r²SCAN+rVV10 gives BeSiSb2 (I-42d) (temperature: 300) a κL along c at 300 K (r2SCAN-BTE) of 76.85 W/(m·K) and an isotope effect P = κ_pure/κ_nat − 1 on the lattice thermal conductivity at 300 K in vdW-corrected r2SCAN of 11.6 %.
r²SCAN gives LuYCo4 (P-3m1) (no spin) a compression modulus of 152 GPa.
r²SCAN gives Rb4Si5O12 (P42/n) a shear modulus of 16 GPa and a Young modulus of 39 GPa.
r²SCAN+rVV10 gives MgIn2N2 (R-3m) a formation energy of -0.40 eV/atom.
the Hubbard-I limit (on PBEsol, with multiplets scaled to measurement) predicts that TmY7Ac8O24 (P-1) has a valency of the f-element ion within the Hubbard-I approximation of 3 and a valence-band-to-f charge-transfer energy in the Hubbard-I approximation of 5.5 eV.
DD-r²SCANH with spin-orbit coupling gives SbPS4 (C2) a calculated bandgap energy of 2.25 eV.
B3LYP predicts that BaAu2O4 (I41/a) has a formation energy of -1.14 eV/atom.
r²SCAN+rVV10 predicts that ordered CdTe0.25Se0.75 (P-43m) has a net magnetic moment μ of 0.00 Bohr magnetons per atom.